Simulation summary

[MGGAC] tungstyl chloride (No. 9), nanosheet, 3 layers: calculated minimum direct band gap = 2.703 eV; vs measured: bulk WO2Cl2 (Cc): band gap 2.8 eV (UV-vis diffuse reflectance)
[GW (G₀W₀@r2SCAN)] ordered GeSe₀.₅Te₀.₅ (No. 26), nanosheet, 3 layers (remark: doubtful: the cells may differ in a second way, such as a distortion that only some of them made, so their differences needn't come from the stated change): calculated minimum direct band gap = 0.646 eV
[HISS] Y₂SSeH₂ (11-20) surface (No. 164), 7.5 Å film: calculated minimum direct band gap = 3.368 eV
[HSE03] LiZnCl₃ (No. 36), nanosheet, 3 layers: calculated minimum direct band gap = 5.767 eV